First-principles data

DFT (PBE) predicts that PbSnS2 (R-3m) has a lowest zone-center optical phonon frequency (negative if imaginary) of -39.57 cm⁻¹.
MACE-MPA-0 (machine-learned potential) gives Cr5HfCN5 (P3m1) a stiffness matrix element C44 of 130.1 GPa, a Poisson's ratio (Hill) of 0.293, a v_L (polycrystal) of 7.156 km/s, a polycrystalline transverse sound velocity of 3.870 km/s and a Debye temperature Θ_D from the average sound velocity of 619.5 K.
DFT-LDA gives B2NP (P3m1) a stiffness matrix element C33 of 684.2 GPa and a stiffness matrix element C44 of 177.6 GPa.
PBE+U predicts that ZrMn2O4 (P4322) has a mean atomic volume of 13.2 Å^3/atom.
SevenNet-0 (machine-learned potential) gives Cs2FBr (P4/mbm) a Voigt–Reuss–Hill shear modulus of 6.57 GPa, a Young's modulus (Voigt–Reuss–Hill average) of 17.04 GPa, a stiffness matrix element C11 of 20.28 GPa, a stiffness matrix element C12 of 10.28 GPa, a stiffness matrix element C13 of 8.22 GPa and a stiffness matrix element C33 of 34.23 GPa.
optB86b-vdW predicts that Sn2Cu2Th (P4/nmm) has a D(E) averaged from about 0.2 eV below to about 0.2 eV above E_F of 0.299 states/eV per atom.
GW (G₀W₀@LDA) predicts that SnZrS3Se (P3m1) (uniaxial strain ε = +1.5% along [1-100]) has a calculated minimum vertical band gap of 1.726 eV.
PET-OMat-S (machine-learned potential) predicts that PtPdTe2 (P-3m1) has a compression modulus of 97 GPa.
DFT (PBE) predicts that Hf2ZrBa3O9 (P-3m1) has a formation energy from the elements of -3.31 eV atom⁻¹.
DFT-LDA predicts that BaRh2 (Fd-3m) has a calculated band gap of 0.00 eV. Measurements on it find a band gap of 0 eV (C15, a metal, no gap).
DFT (PBEsol) gives ReO3-type WO3 (uniaxial strain ε = -1.2% along [111]) a lowest zone-center optical phonon frequency (negative if imaginary) of -260.5 cm⁻¹.
DFT (PBE) gives orthorhombic VCrO4 a maximum atom-resolved spin moment of 2.720 μB. Experimentally, it has an ordered moment of 2.1 μB (for Cr, 4.2 K).
PET-OMat-S+D3(BJ) (machine-learned potential) gives SnCoNb (F-43m) ((001) biaxial strain, ε_∥ = +1.5%, ε_⊥ = 0) an E_strained − E_unstrained of 9.125 meV atom⁻¹ and an average in-plane stress (tensile positive) of 5.574 GPa.
HSE06@PBE gives Zn3Cd4BeTe8 (Pm) a calculated minimum vertical band gap of 1.973 eV.
DFT (r2SCAN) predicts that ZrPbO3 (P4mm) has a formation energy from the elements of -2.70 eV atom⁻¹.
RPBE gives Sn2Ru2CeLa (P-6m2) (remark: doubtful: it includes the strain energy of another functional's geometry) a formation energy from the elements of -0.36 eV atom⁻¹.
HSE06@PBE predicts that AlB3N4 (Imm2) (under an applied pressure of 3 GPa) has a calculated band gap of 3.64 eV.
DFT (PBE) gives PbOs (P213) a stiffness matrix element C11 of 171.3 GPa, a stiffness matrix element C12 of 113.3 GPa and a stiffness matrix element C44 of -3.89 GPa.
DFT (PBEsol) predicts that ordered Ge0.5Si0.5O2 (F-43m) (remark: doubtful) has a m_h* (harmonic average over directions) of 1.669 m_0.
DFT (PBEsol) predicts that AlFeBi2O6 (R3) (strained +4.5% in shear between [1-100] and [0001]) has a ⟨d_NN⟩ of 1.984 Å, a min. Fe–1NN distance of 1.935 Å and a largest Fe–ligand distance in the first coordination shell of 2.241 Å.
HSE06@PBE gives SnGeSi2O8 (P1) (-1.2% biaxial strain in the (001) plane) a calculated minimum vertical band gap of 5.018 eV.
MS2 predicts that spinel Mg2GeO4 has a mean atomic volume of 10.1 Å^3/atom. In experiments on it, the volume is 10.01 Å³/atom (diffraction).
SevenNet-l3i5 (machine-learned potential) predicts that WSbO5 (Pnma) (remark: without LO-TO splitting) has a top zone-centre optical mode of 962 cm⁻¹.
PBE0@PBE predicts that ordered CdSe0.5Te0.5 (P3m1) ((0001) biaxial strain, ε = -1.5%) has a calculated band gap of 1.51 eV.